Within GGA-PBEsol, cubic As4SiS8 [F-43m] (at a pressure of 0.5 GPa) is found to have a volume of 21 Å3/atom. Within GGA-PBEsol, monoclinic Mg3ZnCl8 [C2] (remark: doubtful) is found to have a volume of 29 Å3/atom. Measurements on WP (Pnma) find a volume of 14.39 Å³/atom (diffraction). WP [P63/mmc] (started as NiAs type) was studied in GGA-PBEsol, where its volume equals 14 Å3/atom. orthorhombic GeSi2 [Imma] (biaxially strained by -1% in the (001) plane) was studied in Tersoff (force field), where its volume equals 21 Å3/atom.